Benchmark for CF4 (C2/c)

### Volume
| source | value | notes |
|---|---|---|
| lab | 13.28 Å³/atom | diffraction |
| lab | 13.32 Å³/atom | diffraction |
| PET-OMAD-S+D3(BJ) (machine-learned potential) | 14.76 Å³/atom | calculated |
| HSE06+D3(BJ) | 14.67 Å³/atom | calculated |
| HSE06+D3 | 13.41 Å³/atom | calculated |
| r2SCAN+D4 | 12.59 Å³/atom | calculated |
| vdW-DF-cx | 12.7 Å³/atom | calculated |
| rVV10 | 12.56 Å³/atom | calculated |
| LDA | 10.2 Å³/atom | calculated |
| PET-MAD-S 1.6+D3(BJ) (machine-learned potential) | 11.85 Å³/atom | calculated |
| vdW-DF2 | 12.39 Å³/atom | calculated |
| r2SCAN+rVV10 | 11.84 Å³/atom | calculated |
| r2SCAN+rVV10+SOC | 11.88 Å³/atom | calculated |
| vdW-DF-C09 | 11.48 Å³/atom | calculated |
| PET-OMat-S+D3(BJ) (machine-learned potential) | 13.81 Å³/atom | calculated |